[r2SCAN meta-GGA] ordered InP₀.₅Sb₀.₅ (space group P3m1, #156), neutral V_Sb (site 2 of 2), 32-atom cell, from the pure elements (remark: doubtful): formation energy E_f = 1.99 eV
[GGA-PBE] alpha-MnTe (space group P63/mmc), (10-10) surface, 7.3 Å film (remark: not the ground state): average nearest-neighbor distance = 2.758 Å, slab thickness d between the centres of the outermost atoms = 6.133 Å, closest atom–atom distance = 2.687 Å
[PET-MAD-S 1.6 (machine-learned potential)] wurtzite InN (space group P6₃mc, #186): mean atomic volume = 15.5 Å³/atom; vs experiment: volume = 15.39 Å³/atom (diffraction)
[GGA-PBEsol] oldhamite (CaS), (001) facet, 14.1 Å film: computed lowest direct bandgap = 2.258 eV; vs experiment: bulk CaS (Fm-3m): smallest direct gap = 5.3 eV
[GFN1-xTB (tight binding)] Ga₂AlAs₃ (space group Cc, #9): mean atomic volume = 23.2 Å³/atom
[r2SCAN meta-GGA] Ta₂O₅ (010) (space group Cmmm, #65), 6.4 Å film (remark: doubtful: it includes the strain energy of another functional's geometry): surface energy γ = 0.78 J/m2
[optB88-vdW] MoPt₂ (001) (space group Immm, #71), 16.5 Å film: work function = 5.68 eV
[PBE0@PBE] Sb₂Se₂Te (space group R3̄m, #166), 2D slab, 3 layers: electron affinity = 4.34 eV